{"compound": "AgCaP", "space_group": "No. 189", "system": "neutral missing P atom (next to 6 Ag and 3 Ca), supercell size: 27 atoms, reference: pure elements", "method": "GGA-PBEsol", "remark": "doubtful: it includes the strain energy of another functional's geometry", "formation energy [eV]": 2.38}
{"compound": "cuprostibite (dicopper antimonide)", "system": "(001) surface, 6.2 Å thin film", "method": "GGA-PBE", "surface energy [J/m²]": 0.39}
{"compound": "TiHf2S6", "space_group": "No. 2", "method": "PBE+D3(BJ)", "lattice constant a [Å]": 3.531, "lattice constant b [Å]": 5.682, "lattice constant c [Å]": 9.319}
{"compound": "zinc tin antimonide", "space_group": "No. 122", "method": "LDA", "lattice constant a [Å]": 6.220, "lattice constant c [Å]": 12.50, "observed": "a = 6.273, c = 12.546 Å (chalcopyrite, 298 K)"}
{"compound": "WHfN2(11-20) surface", "space_group": "No. 187", "system": "5.9 Å thin film", "method": "GGA-PBE", "work function [eV]": 4.12}
{"compound": "CdPbSSe(11-20) surface", "space_group": "No. 160", "system": "10.6 Å thin film", "method": "PBE0@PBE", "electron affinity [eV]": 3.11}
{"compound": "ZrTiO4", "space_group": "Pmn21", "system": "(100) surface, 5.8 Å film", "method": "GGA-PBEsol", "calculated smallest direct gap [eV]": 4.080, "observed": "bulk ZrTiO4 (alloy, Pbcn): band gap = 3.65 eV (diffuse reflectance at room temperature)"}
{"compound": "ordered Sn0.5Si0.5O2(100) surface", "space_group": "No. 82", "system": "7.9 Å thin film", "method": "GGA-PBEsol", "electron affinity [eV]": 5.41}
{"compound": "ordered Hf0.5Zr0.5SnO4", "space_group": "No. 25", "method": "r²SCAN", "remark": "doubtful: two programs disagree under PBEsol", "hole mass (harmonic mean over directions) [m_e]": 4.637}
{"compound": "wurtzite magnesium telluride", "space_group": "No. 186", "method": "GGA-PBE", "volume [Å³ per atom]": 34.5, "observed": "volume = 32.42 Å³/atom (diffraction)"}
{"compound": "Ni6PtMn", "space_group": "No. 225", "system": "Mg atom occupying a Mn lattice site, on 1 of 4 sublattice sites", "method": "GGA-PBEsol", "lattice constant a [Å]": 7.140, "mean distance from the doped site to its 12 nearest neighbours [Å]": 2.562, "change in volume per atom [%]": 0.595}
{"compound": "L12 Ni3Fe", "space_group": "Pm-3m", "method": "GGA-PBEsol", "lattice constant a [Å]": 3.487, "density [g/cm³]": 9.086, "mean distance to the nearest neighbour [Å]": 2.465, "shortest distance between two atoms [Å]": 2.465, "observed": "a = 3.555 Å (L1_2)"}
{"compound": "Na3LiS4", "space_group": "P-6m2", "system": "(11-20) surface, 4.3 Å film", "method": "PBE+D3(BJ)", "calculated band gap [eV]": 1.71}
{"compound": "Fe2LaBaO6", "space_group": "No. 225", "method": "HSEsol", "net magnetic moment [μB per atom]": 0.90}
{"compound": "HfSiO4", "space_group": "F-43m", "method": "HSE06@PBE", "calculated band gap [eV]": 6.35, "observed": "HfSiO4 (amorphous): band gap = 6.0 eV"}
{"compound": "TiO2(B)", "space_group": "C2/m", "system": "(100) surface, 11.6 Å film", "method": "GGA-PBEsol", "mean distance to the nearest neighbour [Å]": 1.846, "distance between the film's outermost nuclei [Å]": 11.46, "shortest distance between two atoms [Å]": 1.729}
{"compound": "MgZnO2", "space_group": "Cmmm", "system": "(010) surface, 7.8 Å film", "method": "r²SCAN", "work function [eV]": 5.17}
{"compound": "calcium fluoride(111) surface", "space_group": "No. 225", "system": "15.7 Å thin film", "method": "HSE06@PBE", "ionization potential [eV]": 9.86, "observed": "CaF2 (Fm-3m): ionisation energy = 11.96 eV (printed as work function, counted from valence band top)"}
{"compound": "Sc3In2N5", "space_group": "C2/m", "system": "Zr substituting for In, 1 in 6", "method": "WC", "remark": "doubtful: it includes the strain energy of another functional's geometry", "substitution energy [eV]": -4.27}
{"compound": "CoPd", "space_group": "R-3m", "system": "(11-20) surface, 5.4 Å film", "method": "GGA-PBE", "density of states within about 0.2 eV of the Fermi level [states/eV per atom]": 1.286, "spin polarisation near the Fermi level [%]": -78.14, "largest spin moment on one atom [μB]": 2.031}
{"compound": "chalcopyrite AgGaS2", "space_group": "I-42d", "system": "(110) surface, 4.0 Å film", "method": "GGA-PBE", "ionization potential [eV]": 6.29}
{"compound": "Cr3VB3C(010) surface", "space_group": "No. 38", "system": "5.9 Å thin film", "method": "LDA", "remark": "doubtful", "density of states within about 0.2 eV of the Fermi level [states/eV per atom]": 0.819}
{"compound": "ordered AlAs0.75P0.25", "space_group": "No. 6", "method": "GGA-PBE", "remark": "doubtful: the gap is so narrow that the bands may be inverted", "hole mass (harmonic mean over directions) [m_e]": 0.247}
{"compound": "tungsten telluride", "space_group": "No. 31", "system": "sheet, layer number N = 1", "method": "PET-OMat-S (machine-learned potential)", "remark": "doubtful: it includes the strain energy of another functional's geometry", "formation energy [eV per atom]": -0.09}